Computed values

Within PBE0@PBE, Pb2 Sn1 Te4 (Ama2) is found to have a calculated minimum direct energy gap of 1.838 eV.
scheelite-type zirconium silicate (+1% equibiaxial strain in (001), other strain components zero) was studied in HSE06@PBE, where its calculated minimum direct energy gap equals 6.316 eV.
WMoS3Se (Cm) (+0.75% biaxial strain in the (100) plane) was studied in HSE06@PBE, where its calculated minimum direct energy gap equals 1.952 eV.
In the lab, YNbO4 (C2/c) at ambient pressure shows an optical gap of 4.4 eV (luminescence excitation spectrum). yttrium niobate (Cmmm) (external pressure of 5 GPa) was studied in PBE0@PBE, where its calculated minimum direct energy gap equals 5.186 eV.
Experiment gives B1 Be2 F2 K1 O3 (R32) an optical gap of 8.43 eV (UV absorption edge). B1 Be2 F2 K1 O3 (R32) (R32 phase prior to relaxation) was studied in rSCAN, where its calculated minimum direct energy gap equals 6.857 eV.
In the lab, CdO (rocksalt, Fm-3m) shows a smallest direct gap of 2.3 eV (optical band gap). zinc-blende cadmium oxide was studied in hybrid DFT (HSE06), where its calculated minimum direct energy gap equals 0.997 eV.
Within DFT-LDA, Cu1 Ga1 S4 Zn2 (I$\bar{4}$2m) (under uniaxial strain of +0.75% in the [001] direction) is found to have a calculated minimum direct energy gap of 1.236 eV.
Measurements on PbF2 (Fm-3m) find a band gap of 5.84 eV (298 K, reflectance). Within DFT (PBE), beta-lead fluoride is found to have a calculated minimum direct energy gap of 4.564 eV.
Within hybrid DFT (HSE06), O9 Pb3 Ti2 Zr1 (Pmm2) (ε$_{biax}$ = +1% in the (001) plane) is found to have a calculated minimum direct energy gap of 3.619 eV.
Experimentally, unstrained InSe (layered) has a smallest direct gap of 1.42 eV (optical). monoclinic indium monoselenide (ε$_{biax}$ = +1.5% in the (010) plane) was studied in PBE+D3(BJ), where its calculated minimum direct energy gap equals 1.047 eV.
In the lab, SiC (3C, F-43m) shows a smallest direct gap of 6.0 eV (298 K). 6H-silicon carbide was studied in DFT (PBE), where its calculated minimum direct energy gap equals 3.121 eV.
Within RPBE, Al2 Bi1 La1 O6 (P$\bar{3}$m1) is found to have a calculated minimum direct energy gap of 2.663 eV.
Within DFT (PBE), a sheet of SnBiSbTe4 (+2% uniaxial strain in its plane, at right angles to a shortest lattice vector) is found to have a calculated minimum direct energy gap of 0.851 eV.
Al3 Ga1 O8 Zn2 (Cm) (ε$_{biax}$ = +2.4% in the (100) plane) was studied in SCAN, where its calculated minimum direct energy gap equals 2.769 eV.
An atomically thin sheet of Ge1 Sb2 Se1 Te3 was studied in DFT (PBE), where its calculated minimum direct energy gap equals 0.514 eV.
NaLiTa2O4 (P-3m1) was studied in HSE06@PBE, where its calculated minimum direct energy gap equals 2.487 eV.
When Mg1 O3 Zn2 (alloy, P63mc) is measured, the band gap is 3.99 eV (film, optical transmission). Within DFT (PBEsol), Mg1 O3 Zn2 (Cm) (ε$_{biax}$ = +1.2% in the (100) plane) is found to have a calculated minimum direct energy gap of 1.460 eV.
As measured, PtS (P42/mmc) has an optical gap of 0.8 eV (tetragonal, B17, polycrystal). Within HSEsol, platinum(II) sulfide (P4$_2$/mmc) is found to have a calculated minimum direct energy gap of 1.661 eV.
As measured, unstrained Cl1 N1 Zn2 (Pna21) has a band gap of 3.21 eV. Cl1 N1 Zn2 (P3m1) (ε$_{biax}$ = +2% in the (0001) plane) was studied in PBE+D3(BJ) (remark: doubtful: the gap is so narrow that the bands may be crossed or inverted), where its calculated minimum direct energy gap equals 0.057 eV.
Measurements on ZnS (sphalerite, F-43m) find a band gap of 3.6 eV (at Γ). Within PBE0@PBE, zinc sulfide (P3m1) is found to have a calculated minimum direct energy gap of 4.080 eV.
As measured, unstrained CdS (cubic, F-43m) has a band gap of 2.41 eV. Within DFT (PBE), zinc-blende CdS (F-43m) (-0.75% biaxial strain in the (110) plane) is found to have a calculated minimum direct energy gap of 1.117 eV.
As measured, C (diamond, Fd-3m) has a smallest direct gap of 7.3 eV. Within PBE0, C (R-3) is found to have a calculated minimum direct energy gap of 6.798 eV.
Measurements on unstrained KTaO3 (Pm-3m) find a smallest direct gap of 4.35 eV (single crystal, spectroscopic ellipsometry). Within PBE0, cubic potassium tantalate (+2.4% equibiaxial strain in (111), other strain components zero) is found to have a calculated minimum direct energy gap of 4.649 eV.
Within HSE06@PBE, ordered Al$_{0.75}$Ga$_{0.25}$P (P$\bar{4}$3m) (ε$_{biax}$ = -1.6% in the (111) plane) is found to have a calculated minimum direct energy gap of 2.170 eV.